First-principles data

1. K2PbBe2F8 (#166): r2SCAN+rVV10 density 4.48 g/cm³, energy above competing phases -14 meV/atom, cohesive energy 4.76 eV/atom [expt.: density 4.29 g/cm³ (palmierite type, X-ray diffraction)]
2. ScSb15Br48 (#8): HSE06+D3 formation energy -0.68 eV/atom
3. CdZn4S5 (#156): HSE06 calculated least direct gap 2.58 eV, calculated band gap with spin-orbit coupling 2.56 eV [expt.: CdZn4S5 (alloy, F-43m): band gap 3.25 eV (film, 190 nm, optical absorption)]
4. BaAl4 (#139): PBEsol bulk modulus 55 GPa
5. ZnZr8N4 (#87), (100) face: PBEsol work function 3.53 eV
6. LiU3O8 (#38): HSE06 magnetic moment 0.00 μB/atom
7. Bi4SnSi5O18 (Pm): r2SCANh calculated least direct gap 4.68 eV, calculated band gap with spin-orbit coupling 4.43 eV, density 5.73 g/cm³, energy above competing phases 57 meV/atom
8. Pt5Cu2Si (#55): r²SCAN formation energy -0.37 eV/atom
9. NdPdP (#194), Be_i defect: r²SCAN (remark: 4f moments left out) binding energy of one added Be atom -1.88 eV, volume that one added Be atom takes up 11.0 Å³, change of the cell's net moment with one Be atom added 0.00 μB
10. NaNbN2 (R-3m), (10-17) surface: r²SCAN surface energy 0.92 J/m2
11. Al17O21N3 (#1), Co_Al defect: the study of a defect (r2SCAN, against HSE06's band edges, with one trapped carrier's self-interaction removed) defect's formation energy in mid-gap, under the growth that favours it 2.20 eV
12. MoFeB (Pnma): r²SCAN shear modulus 166 GPa, Young's modulus 412 GPa
13. Sc4SbTe4 (#87): r2SCAN+rVV10 magnetic moment 0.00 μB/atom
14. PbTi7(CO3)16 (P-1): r2SCANh volume 11.6 Å³/atom
15. ScTa5C5 (#8), non-spin-polarized: r²SCAN volume 12.1 Å³/atom
16. Ni5Cu7 (#65): r²SCAN calculated band gap 0.00 eV
17. YInO3 (#62): HSE06 magnetic moment 0.00 μB/atom
18. SrCa2F6 (#139): r2SCAN+rVV10 density 3.68 g/cm³, energy above competing phases 14 meV/atom, cohesive energy 5.57 eV/atom
19. Tl2TiO3 (#62): r²SCAN density 7.22 g/cm³, energy above competing phases -49 meV/atom, cohesive energy 4.97 eV/atom
20. ScNi2In (Fm-3m), (110) surface, no spin: r²SCAN work function 4.01 eV
21. Mg5ZnN4 (#59): HSE06 calculated band gap 2.05 eV
22. Sr2Pt(OH)8 (#14), (100) face: r²SCAN semilocal electron affinity 1.98 eV, semilocal ionisation energy 5.18 eV
23. AlAsO4 (P3121): r2SCAN, without spin-orbit coupling, over all directions electron effective mass 0.51 m_e
24. ScTe (Fm-3m), no spin: r²SCAN formation energy -1.26 eV/atom